DFT results

Calculations on W₃GeSi₅ (Imm2) ((001) in-plane biaxial strain of +1.6%) with PET-MAD-S 1.6 (machine-learned potential) yield a cell volume per atom of 14.0 Å³/atom.
With PBE, we obtain for Fe6PtCo (P4/mmm) (+3% biaxial strain in the (110) plane) an average DOS within approximately ±0.2 eV of the Fermi level of 0.590 states/eV per atom, an electron spin polarization in an energy window around E_F of -46.25 % and a largest local spin magnetic moment μ_spin of 2.837 Bohr magnetons.
With PET-OMat-S (machine-learned potential), we obtain for Mn₆Cd₂CN (P4/mmm) a cell volume per atom of 12.8 Å³/atom.
With PBEsol, we obtain for zirconium iron tin carbide (Zr₂Fe₄SnC) (P4/mmm) (in the unit cell of Ti₂Fe₄SnC) (remark: doubtful) an average DOS within approximately ±0.2 eV of the Fermi level of 0.333 states/eV per atom.
With PBE+SOC, we obtain for tantalum vanadium selenide (TaVSe₅) (I4mm) (under an applied pressure of 8 GPa) an average DOS within approximately ±0.2 eV of the Fermi level of 0.567 states/eV per atom.
With PBE, we obtain for Mg7Ta (Fm-3m) (+3% uniaxial strain along [001]) a cell volume per atom of 21.2 Å³/atom.
Calculations on zinc(II) oxide (R-3m) (in the unit cell of NiO) with PBEsol yield a highest phonon frequency at q = 0 for the cell used in the calculation of 584.0 cm^-1.
Experiment gives CsPbBr1.5Cl1.5 (alloy, Pnma) a band gap of 2.72 eV. With HSE06@PBE, we obtain for Cs2Pb2Cl3Br3 (Pmmm) a calculated minimum vertical band gap of 2.081 eV.
Calculations on In2PN (P-4m2) with RPBE yield a cell volume per atom of 21.4 Å³/atom.
Calculations on Zr3Ti3In2C2 (P4mm) with SevenNet-l3i5 (machine-learned potential) (remark: without LO-TO splitting) yield a highest-frequency Γ mode without LO–TO splitting of 567 cm^-1.
Calculations on CdZn3S3Se (R3m) (+2% biaxial strain in the (0001) plane) with PBEsol yield a minimum optical phonon frequency ω_min at the Γ point (imaginary modes negative) of 62.75 cm^-1.
Calculations on a freestanding sheet of BiScSeTe₂ (+4.8% uniaxial strain along the shortest lattice vector, other dimensions fixed) with HSEsol yield an E_vac − E_VBM of 5.97 eV.
With PET-OMat-S+D3(BJ) (machine-learned potential), we obtain for Al2NP (R3m) (+1.2% biaxial strain in the (0001) plane) a cell volume per atom of 15.0 Å³/atom.
Measurements on ZrSi (Cmcm) at ambient pressure find a volume of 17.49 Å³/atom (diffraction). Calculations on ZrSi (F-43m) (at 12 GPa) with PBEsol yield a cell volume per atom of 23.4 Å³/atom.
Calculations on ordered Si₁.₅Ge₀.₅C (P3m1) (under an applied pressure of 2 GPa) with GFN1-xTB (tight binding) yield a cell volume per atom of 14.9 Å³/atom.
With GFN1-xTB (tight binding), we obtain for GaAl2P3 (I-4m2) a cell volume per atom of 21.8 Å³/atom.
Calculations on sodium silicide (Na₉Si₄) (Cmcm) with PBEsol yield an average DOS within approximately ±0.4 eV of the Fermi level of 0.272 states/eV per atom.
As measured, Ni (Fm-3m) has a volume of 10.94 Å³/atom (diffraction). Calculations on nickel (Fm-3m) with r2SCAN yield a cell volume per atom of 10.5 Å³/atom.
Calculations on VMoSe₃Te (P3m1) with LDA yield a net magnetization of 0.10 μB per atom.
Calculations on hafnium germanate (P-42₁m) with PBEsol yield a ρ of 7.929 g/cc, an average nearest-neighbour interatomic distance of 1.938 Å and a lattice constant a of 4.630 Å.
With PBE, we obtain for ordered Hf₀.₂₅Zr₀.₇₅Si₂ (Amm2) a cell volume per atom of 16.7 Å³/atom.
Calculations on Pb2SnTiO6 (P4mm) (at 12 GPa) with PBEsol yield a calculated VBM–CBM gap of 1.69 eV.
Calculations on SrSiAs (R3) with PBEsol yield a cell volume per atom of 25.1 Å³/atom.
With PBE0@PBE, we obtain for Hf2Zr2SnS10 (P-3m1) (+0.75% biaxial strain in the (0001) plane) a calculated VBM–CBM gap of 2.43 eV.
As measured, HgS (F-43m) has a volume of 25.05 Å³/atom (diffraction). With Stillinger-Weber (force field), we obtain for mercuric sulfide (P6₃mc) a cell volume per atom of 25.1 Å³/atom.
Calculations on ordered In₀.₂₅Ga₀.₇₅Te₀.₃₇₅Se₀.₆₂₅ (P3m1) (under an applied pressure of 0.5 GPa) with vdW-DF-cx (remark: doubtful: the gap is so narrow that the bands may be inverted) yield a hole effective mass (harmonic mean over directions) of 0.096 m₀.
With PET-OMat-S (machine-learned potential), we obtain for tin tungsten oxide (SnWO₅) (Pmn2₁) (+3% [100] uniaxial strain, lateral dimensions fixed) (remark: doubtful) a strain-induced change in total energy of 11.72 meV/atom and an axial stress under uniaxial loading (tensile positive) of 8.174 GPa.
With PET-OMat-S (machine-learned potential), we obtain for the Co-Pt-Ni compound Co₉PtNi₂ (P4/mmm) a heat of formation of -0.01 eV/atom.
With CHGNet 0.3.0+D3(BJ) (machine-learned potential), we obtain for InAl5N6 (P3m1) (at 5 GPa) a cell volume per atom of 10.9 Å³/atom.
Calculations on titanium niobium carbide (TiNbC₂) (R-3m) with RPBE yield an average DOS within approximately ±0.2 eV of the Fermi level of 0.319 states/eV per atom and an average electron speed at the Fermi level of 6.093 10⁵ m/s.
With PBEsol, we obtain for Ba₂NdSbO₆ (R-3) (-3.6% [0001] uniaxial strain, lateral dimensions fixed) (remark: doubtful: the cells may be in different spin or electronic states, so their differences needn't come from the stated change) a calculated VBM–CBM gap of 0.00 eV.
With PBE, we obtain for ordered Cs₀.₅Rb₀.₅Fe₂As₂ (Cmmm) ((100) in-plane biaxial strain of -1.2%) a largest Cs–ligand distance in the first coordination shell of 3.744 Å and a (100) out-of-plane strain of 0.649 %.